DFT results

| Compound | Symmetry | lab value | Functional | Atomic volume [Å^3/atom] |
|---|---|---|---|---|
| Pd2NiIr5Si8 | Cm, #8 | - | r²SCAN | 14.1 |
| HfSe2 | P2_1/c, #14 | - | r²SCAN | 23.3 |
| NbW | Cmme, #67 | - | MACE-MPA-0 (machine-learned potential) | 17.1 |
| Ni2CuSn | Ama2, #40 | Ni2CuSn (Fm-3m): volume 13.05 Å³/atom (diffraction) | GGA-PBEsol | 12.8 |